Calculated properties

When triclinic Sn3Mg4GeAs8 (space group P1, #1) is calculated with PET-MAD-S 1.6 (machine-learned potential), the incompressibility is 53 GPa.

We ran HISS on cubic AgNi4Se8 (space group F-43m, #216) and found that its theoretical band gap is 0.00 eV.

When 2H-TaS2 is calculated with r2SCAN+rVV10 (remark: doubtful: it includes the strain energy of another functional's geometry), the formation enthalpy is -1.26 eV per atom. In the lab, it shows a formation enthalpy of -354 kJ/mol, or -1.223 eV/atom (powder, Kubaschewski's thermochemical tables).

When orthorhombic Mo2AsN (space group Pmm2, #25) is calculated with MACE-MPA-0 (machine-learned potential), the Hill shear modulus is 52.50 GPa, the E_Hill is 146.1 GPa, the Poisson's ratio (Voigt–Reuss–Hill average) is 0.391, the polycrystalline longitudinal sound velocity is 5.755 km s⁻¹, the isotropic aggregate V_S is 2.433 km s⁻¹ and the Debye temperature from elastic constants is 347.0 K.

When tetragonal ZnMn (space group P4/mmm, #123) is calculated with LDA (remark: doubtful: it includes the strain energy of another functional's geometry), the formation enthalpy is 0.30 eV per atom.

We ran QSGW on PbSc2ZrO6 (space group R32) and found that its theoretical band gap is 4.44 eV.

We ran rMS-RPBEl on orthorhombic Ga2PbZnBa (space group Imm2, #44) and found that its V/N is 25.5 Å³ per atom.

When orthorhombic NiFeNb (space group Pma2, #28) is calculated with r2SCAN, the formation enthalpy is -0.08 eV per atom.

When rock-salt InTe (uniaxially strained by +2.4% along [111], zero transverse strain) is calculated with r2SCAN, the mean density of states in a window of roughly ±0.2 eV centred on E_F is 0.496 states/eV per atom, the avg. Fermi velocity v_F is 9.165 10⁵ m/s, the ΔE vs. the undeformed cell is 3.506 meV atom⁻¹ and the σ (uniaxial, tension positive) is 1.526 GPa.

We ran PBEsol on Ti2Pd3Au4 (space group C2/m) (on the lattice of Hf2Pd3Au4) and found that its mean density of states in a window of roughly ±0.2 eV centred on E_F is 0.467 states/eV per atom.

When trigonal Ge8SiC7 (space group P3m1, #156) ((0001)-plane biaxial strain: -0.8%) is calculated with r2SCAN+rVV10, the mean density of states in a window of roughly ±0.4 eV centred on E_F is 0.227 states/eV per atom, the ΔE vs. the undeformed cell is 1.561 meV atom⁻¹ and the average in-plane normal stress (+ tensile, − compressive) is -2.249 GPa.

We ran r2SCAN on rhombohedral Sn2Cd2MgSe5 (space group R-3m, #166) and found that its incompressibility is 62 GPa.